First-principles data

ordered In0.25Ga0.5Al0.25As in #6 by PBEsol => shortest center-to-vertex distance in the As coordination polyhedron 2.443 Å, longest As bond length in the first coordination shell 2.619 Å
Ir4PtNi2Al in #166, fixed Co4PtNi2Al cell by WC => DOS within ~0.2 eV of EF 1.037 states/eV per atom
Ti2NBr in #187, (0001)-plane biaxial strain: +1% by PET-OMat-S (machine-learned potential) => total energy per atom referenced to zero strain 2.787 meV/atom, direction-averaged in-plane stress σip (positive for tension) 3.190 GPa
B2 AuCd in #221, (001) plane strained biaxially by +2.4%, remaining dimensions unchanged by PBEsol => avg. NN distance rNN 2.921 Å, shortest center-to-vertex distance in the Cd coordination polyhedron 2.921 Å, longest Cd bond length in the first coordination shell 2.921 Å
AlN in #216 by PBE+D3 (remark: without LO-TO splitting) => ω_max(Γ) 650 cm⁻¹; vs experiment: AlN (F-43m): highest zone-centre phonon 646 cm⁻¹ (film, infrared spectroscopic ellipsometry)
YScTa2Ga4As4 in #21, uniaxial strain ∥ [100]: +2%, transverse dimensions constant by PW91 => DOS within ~0.4 eV of EF 0.446 states/eV per atom
ordered Sn0.5Ge0.5 in #51 by LAK (remark: doubtful) => DOS within ~0.2 eV of EF 0.055 states/eV per atom
Ga2Al2SiO8 in #12 by r2SCAN (remark: doubtful) => hole effective mass (harmonic mean over directions) 4.168 m_0
HfRuSi4 in #38, at 4 GPa by PBE (remark: doubtful) => DOS within ~0.2 eV of EF 0.139 states/eV per atom
CoPd in #156, uniaxial strain ∥ [1-100]: -0.75% by EAM (force field) => atomic volume 13 Å^3/atom
LaPd2Ge3 in #191 by r2SCAN => DOS within ~0.2 eV of EF 0.381 states/eV per atom
K3LiO2 in Pn-3m by PBEsol => calculated lowest direct band-gap energy E_dir 1.635 eV
ordered Sc0.5In0.5N in #156, (0001)-plane biaxial strain: +1.5% by PBE => atomic volume 16 Å^3/atom
GeSi2N4 in Pm, +1.6% biaxial strain in the (001) plane by PBE => a 7.928 Å, lattice parameter b 3.033 Å, lattice parameter c 7.771 Å, mass density 3.811 g/cm3, avg. NN distance rNN 1.771 Å, shortest center-to-vertex distance in the Si coordination polyhedron 1.728 Å
SnMoS2Se2 in #156 by r2SCAN+rVV10 => atomic volume 22 Å^3/atom
Cd3Sb2 in #224 by PBEsol => mass density 6.382 g/cm3, avg. NN distance rNN 2.906 Å, a 6.711 Å, mean distance d_avg of the 4 nearest atoms from the Cd site 2.906 Å; vs experiment: Cd3Sb2 (monoclinic): density 7.07 g/cm³
Ti2NbN3 in #164 by PBEsol => calculated electronic band gap 0.0 eV
MgIn2S4 in #227 by PBEsol => atomic volume 22 Å^3/atom; vs experiment: volume 21.80 Å³/atom (diffraction)
ordered Rb0.5Na0.5LiO in #31, uniaxial strain ∥ [001]: +2.4%, transverse dimensions constant by r2SCAN => CBM effective mass 0.49 m_0
LiReO4 in #227 by PBE => incompressibility 34 GPa
MoSiC2 in #186, (0001)-plane biaxial strain: -2% by LDA => calculated electronic band gap 0.0 eV
YSc2InN4 in #139, uniaxial strain ∥ [110]: -3% by PET-MAD-S 1.6 (machine-learned potential) => total energy per atom referenced to zero strain 11.22 meV/atom, stress along the uniaxial loading direction (positive for tension) -9.761 GPa
Rb4KNaAu2O2 in P4/mmm by PBEsol => a 5.551 Å, lattice parameter c 9.602 Å, mass density 4.658 g/cm3, avg. NN distance rNN 2.769 Å, shortest center-to-vertex distance in the K coordination polyhedron 2.579 Å, longest K bond length in the first coordination shell 2.579 Å
Ba2CeZrO6 in #123, uniaxial strain ∥ [110]: +2.4%, transverse dimensions constant by PBEsol => total energy per atom referenced to zero strain 6.536 meV/atom, stress along the uniaxial loading direction (positive for tension) 5.590 GPa
TaHf2C3 in #164, fixed TaNb2C3 cell by PBEsol => DOS within ~0.2 eV of EF 0.222 states/eV per atom, directionally averaged bare plasma frequency 5.377 eV, ωp (basal plane) 5.357 eV, intraband plasma energy for polarisation parallel to the c axis 5.418 eV, direction-averaged ρλ 12.78 10⁻¹⁶ Ω m², in-plane ρλ product 12.86 10⁻¹⁶ Ω m²
Mo4CoPtNi2 in #123, fixed Fe4CoPtNi2 cell by WC => DOS within ~0.2 eV of EF 0.808 states/eV per atom
TiS2 in #164, fixed SnS2 cell by HSE06 => calculated electronic band gap 1.0 eV; vs experiment: TiS2 (P-3m1): band gap 0.3 eV (give or take 0.1, an indirect gap, at an unstated temperature, by angle-resolved photoemission, on a nearly stoichiometric sample)
ordered Cs0.5Rb0.5I4 in #7, (001) plane strained biaxially by +2%, remaining dimensions unchanged by HSE06@PBE => calculated electronic band gap 2.6 eV
ordered Cd0.2Mg0.8S0.2Se0.8 in #44 by PBEsol => CBM effective mass 0.18 m_0
H2MnO2 in #12 by r2SCAN+rVV10 => magnetic moment per atom 0.0 μ_B/atom
ordered GaP0.25As0.75 in #156, at 4.5 GPa by HSE06@PBE => calculated electronic band gap 1.5 eV; vs experiment: GaP0.25As0.75 (alloy, F-43m): band gap 1.72 eV (film, photoluminescence)
RuIr in #221, fixed RuTa cell by WC => DOS within ~0.2 eV of EF 1.818 states/eV per atom, mean Fermi speed 3.525 10⁵ m/s, spin polarization ratio near the Fermi energy -4.97 %, maximum spin magnetic moment on a single atom 0.897 μ_B